At the r2SCAN+D4 level, In2Al4Ga2As5N3 (space group Pm, No. 6) shows a calculated energy gap of 0.00 eV.
According to HSE06@PBE, the (110) facet of silicon (5.8 Å film, hydrogen-capped) has a calculated energy gap of 2.16 eV. In the lab, bulk Si (diamond, Fd-3m) shows a band gap of 1.17 eV.
According to vdW-DF-cx, InAlO3 (space group R32, No. 155) has a calculated energy gap of 2.24 eV.
According to DFT (PBEsol), the (110) facet of monoclinic Nb6C5 (9.0 Å film) has a calculated energy gap of 0.00 eV. As measured, bulk Nb6C5 (phase not stated) has a band gap of 0 eV (a metal, no gap).
At the HSE06 hybrid DFT level, LiCuAgTeS3I (space group P1) shows a calculated energy gap of 2.07 eV.
At the DFT (PBE) level, B20 RhSn shows a calculated energy gap of 0.00 eV.
At the HSE06@PBE level, YCl3 (space group Pm-3m) shows a calculated energy gap of 5.58 eV.
According to HSE06@PBE, a two-dimensional (2D) nanosheet of Janus SnSSe (space group P3m1, No. 156) (5 layers) has a calculated energy gap of 0.91 eV. Measurements on SnSSe (alloy, P-3m1) find a band gap of 1.59 eV (nanostructure, diffuse reflectance).
According to DFT (PBE), the (010) surface of SiGe (space group Cm) (6.0 Å film, hydrogen-capped) has a calculated energy gap of 1.43 eV. When Si0.5Ge0.5 (alloy, amorphous) is measured, the optical gap is 1.45 eV (film, hydrogenated a-Si,Ge:H, about 50 at.% Ge, glow discharge, Tauc plot).
According to B3LYP, WSeTe (space group R3m, No. 160) has a calculated energy gap of 1.61 eV.
At the HSE06 hybrid DFT level, strontium nitride fluoride (space group R-3m, No. 166) shows a calculated energy gap of 2.50 eV.
At the DFT (PBE) level, the (110) surface of RhPd (space group P4/mmm) (5.8 Å film) shows a calculated energy gap of 0.00 eV.
At the HSE06 hybrid DFT level, Mn2BiSbSe4I2 (space group Cm, No. 8) (remark: doubtful: the k-points may have missed a band edge, or a crossing of bands) shows a calculated energy gap of 1.61 eV.
At the DFT (PBEsol) level, a slab cut parallel to the (001) plane of VW2 (about 13 Å thick ({110} on the underlying cubic axes), with Mo for the outermost W) shows a calculated energy gap of 0.00 eV.
At the DFT (PBEsol) level, the (010) facet of RbInBr4 (space group P21/c, No. 14) (3.6 Å film) shows a calculated energy gap of 2.38 eV.
According to DFT (PBE), the (100) facet of Y2Sc3N5 (space group C2/m, No. 12) (14.3 Å film) (remark: doubtful: the gap is so narrow that the bands may be crossed or inverted) has a calculated energy gap of 0.03 eV.
According to HSE06+D4, the (11-20) facet of Hg2ZnS2Se (space group P3m1, No. 156) (10.4 Å film) has a calculated energy gap of 1.53 eV.
At the HSE06 hybrid DFT level, ScInO3 (space group R3c, No. 161) shows a calculated energy gap of 4.17 eV.
At the HSE06@PBE level, YAgTe2 (space group P-421m, No. 113) shows a calculated energy gap of 1.64 eV.
According to DFT (PBEsol), the (11-20) surface of Zn2AsBr (space group R3m) (10.1 Å film) has a calculated energy gap of 0.79 eV.
According to HSEsol, the (010) facet of B3SbAs2 (space group Imm2, No. 44) (20.9 Å film) has a calculated energy gap of 0.62 eV.
At the HSE06@PBE level, zinc metastannate (space group C2/m, No. 12) shows a calculated energy gap of 3.23 eV. Experimentally, ZnSnO3 (R-3) has an optical gap of 3.7 eV (at an unstated temperature, by optical absorption).
According to HSE06@PBE, the (110) facet of half-Heusler lithium zinc nitride (10.3 Å film) has a calculated energy gap of 1.69 eV. As measured, bulk LiZnN (F-43m) has a band gap of 1.98 eV (photoacoustic spectroscopy).
At the vdW-DF-cx level, the (110) facet of δ′-dititanium nitride (4.4 Å film) shows a calculated energy gap of 0.00 eV.